DFT results

NbOCl3 (P-421m), +3.6% uniaxial strain along [100] / r2SCAN+D3(BJ) / calculated density: 3.069 g/cc / average lateral strain: -0.878 %; vs experiment: unstrained NbOCl3 (P42/mnm): density 3.05 g/cm³
H2TeO4 (P212121) / r2SCAN+rVV10 (remark: doubtful) / orientationally averaged effective hole mass (harmonic average): 5.311 m0
K3GaF6 (Fm-3m) / r²SCAN / conduction-band effective mass: 0.56 m0
trigonal Al10TiW (#149), uniaxial strain ∥ [0001]: -3%, transverse dimensions constant / PET-OMAD-S (machine-learned potential) / E(ε) − E(0): 11.40 meV atom⁻¹ / σ (uniaxial, tension positive): -7.979 GPa
monoclinic OsMnMg2O6 (#14) / PBE+U / average volume per atom: 11 Å^3/atom
W2SSe3, sheet / GGA-PBE / lattice parameter a: 3.278 Å / cell length b: 11.70 Å / mean nearest-neighbour (NN) spacing: 2.524 Å / thickness between the outermost atoms: 3.838 Å / smallest first-neighbour distance of tungsten: 2.467 Å / d_max from W to its first coordination shell: 2.815 Å
B20-type MnGe / GGA-PBEsol / magnetic moment per atom: 0.9 μB per atom; vs experiment: saturation moment per atom 0.95 μB (B20, in a saturating field, 5 K, approximate; field-induced technical saturation above about 13 T, helimagnet, magnetization curves)
monoclinic PdCo2HfSi4 (#6), (010) in-plane biaxial strain of -2.25% / GGA-PBE / average volume per atom: 14 Å^3/atom
defect pyrochlore TaAgO3, +2.4% biaxial strain parallel to (110), zero out-of-plane strain / r²SCAN / calculated band gap: 1.3 eV
hexagonal PbHgRu4 (#187) / MACE-MPA-0 (machine-learned potential) / bulk modulus K: 189 GPa
orthorhombic AlGa2N3 (#44), under uniaxial strain of +1% in the [010] direction / HSE06@PBE / calculated minimum vertical band gap: 3.749 eV; vs experiment: AlGa2N3 (alloy, P63mc): band gap 4.09 eV (film, photoluminescence peak)
orthorhombic Si2CGe (#31) / GGA-PBE / mean density of states in a window of roughly ±0.2 eV centred on E_F: 0.130 states/eV per atom
trigonal In6PAs5 (#156), (0001) in-plane biaxial strain of -2.4% / r2SCAN+D3(BJ)-ATM / average volume per atom: 27 Å^3/atom
orthorhombic Zn2CdMn3 (#65) / GGA-PBE / mean density of states in a window of roughly ±0.2 eV centred on E_F: 0.836 states/eV per atom / spin polarisation in the vicinity of the Fermi level: -53.04 % / highest spin moment of any atom: 3.126 μB
BiTe (R-3m), +0.75% biaxial strain in the (0001) plane / PET-MAD-S 1.6 (machine-learned potential) (remark: doubtful: it relaxed to a cell whose proportions differ from the given one's by over 8%) / E(ε) − E(0): 0.362 meV atom⁻¹ / average in-plane normal stress (+ tensile, − compressive): 0.230 GPa
La2IrSn4 (Amm2) / GGA-PBEsol / mean density of states in a window of roughly ±0.2 eV centred on E_F: 0.563 states/eV per atom